Simulation summary

compound  space group  case  measured  functional  volume [A^3/atom]
MoWSe4  P-6m2  -  -  PBE+D3(BJ)  19.8
α-GaPO4  P3121  -  volume 12.60 Å³/atom (173 K, diffraction)  SevenNet-0 (machine-learned potential)  13.7
Pb3As2O8  C2  -  Pb3As2O8 (P21/c): volume 15.04 Å³/atom (diffraction)  PET-OMAD-S (machine-learned potential)  15.3
GaSrGeH  P3m1  (10-10) plane strained biaxially by +1%  -  DFT (r2SCAN)  19.6
Ge2Sb2Te5  Cm  under uniaxial strain of +2.4% in the [010] direction  -  SevenNet-0 (machine-learned potential)  33.5
IrCoGeSi  Pmn21  -  -  MACE-MPA-0 (machine-learned potential)  14.0
zinc-blende CdTe  -  under uniaxial strain of -1.2% in the [110] direction  unstrained CdTe (F-43m): volume 34.01 Å³/atom (diffraction)  PET-OMat-S+D3(BJ) (machine-learned potential)  34.6
wurtzite InN  -  at 3 GPa  InN (P63mc) at ambient pressure: volume 15.39 Å³/atom (diffraction)  DFT (PBEsol)  15.2